{"formula": "monoclinic Y2Cu2TeSe3", "sg": "Cm", "xc": "hybrid DFT (HSE06)", "volume per atom [Å^3/atom]": 25}
{"formula": "Tc2OsC", "sg": "P-6m2", "xc": "DFT (r2SCAN)", "bulk elastic modulus [GPa]": 382}
{"formula": "monoclinic Li2PdF5", "sg": "Cc", "xc": "DFT (r2SCAN)", "max. atomic moment [Bohr magnetons]": 0.55, "net magnetization [T]": 0.00, "ferromagnetic stabilization energy relative to the lowest competing magnetic order [meV per magnetic atom]": -55.3}
{"formula": "orthorhombic PBrF4", "sg": "Cmcm", "xc": "r2SCAN+D4", "E_latt [kJ/mol]": 37.0, "lattice energy without dispersion correction [kJ/mol]": 14.7}
{"formula": "triclinic P2O2F4", "sg": "P-1", "xc": "r2SCAN+D4", "crystal density [g/cm3]": 2.32, "energy relative to competing phases [meV atom⁻¹]": 41}
{"formula": "hexagonal Al3BC", "sg": "P63/mmc", "xc": "DFT (r2SCAN)", "bulk elastic modulus [GPa]": 153}
{"formula": "TiMnSb2", "sg": "P-3m1", "xc": "DFT (r2SCAN)", "crystal density [g/cm3]": 6.59, "energy relative to competing phases [meV atom⁻¹]": -13, "energy of cohesion [eV per atom]": 3.66, "DOS(EF) [per eV per atom]": 0.44}
{"formula": "MnRuGa2", "sg": "Fm-3m", "xc": "DFT (r2SCAN)", "magnetic moment per atom [μB/atom]": 0.9}
{"formula": "cubic CsCoCrCl6", "sg": "F-43m", "case": "transition: Curie", "xc": "r2SCAN+U fit to orders", "θCW (fit to energies of magnetic configurations) [K]": 224, "spin-wave bandwidth (total-energy mapping method) [meV]": 82, "spin wave stiffness coefficient from exchange constants fitted to spin configurations [meV Å²]": 145}
{"formula": "rhombohedral Lu2Fe14Co3", "sg": "R-3m", "xc": "DFT (r2SCAN)", "max. atomic moment [Bohr magnetons]": 2.95, "net magnetization [T]": 1.91, "unsigned degree of spin polarisation at EF [%]": 46, "ferromagnetic stabilization energy relative to the lowest competing magnetic order [meV per magnetic atom]": 134}
{"formula": "Lu2Co7", "sg": "R-3m", "xc": "DFT (r2SCAN)", "max. atomic moment [Bohr magnetons]": 1.87, "net magnetization [T]": 0.99, "unsigned degree of spin polarisation at EF [%]": 67, "ferromagnetic stabilization energy relative to the lowest competing magnetic order [meV per magnetic atom]": 72}
{"formula": "Ti2Si2O7", "sg": "C2/m", "xc": "DFT (r2SCAN)", "volume per atom [Å^3/atom]": 11}
{"formula": "monoclinic RbSrTiNbO6", "sg": "Cm", "xc": "DFT (r2SCAN)", "computed E_gap [eV]": 2.1}
{"formula": "orthorhombic cesium sulfide", "sg": "Pbca", "xc": "DFT (r2SCAN)", "volume per atom [Å^3/atom]": 42, "experimental value": "Cs2S (Pnma): volume 39.93 Å³/atom (diffraction)"}
{"formula": "tetragonal Na4WO5", "sg": "I4/m", "case": "treated as non-magnetic", "xc": "DFT (r2SCAN)", "shear modulus μ [GPa]": 31, "elastic modulus [GPa]": 79}
{"formula": "elpasolite Cs2NaEuF6", "xc": "DFT (r2SCAN)", "crystal density [g/cm3]": 4.89, "energy relative to competing phases [meV atom⁻¹]": -35, "energy of cohesion [eV per atom]": 4.38}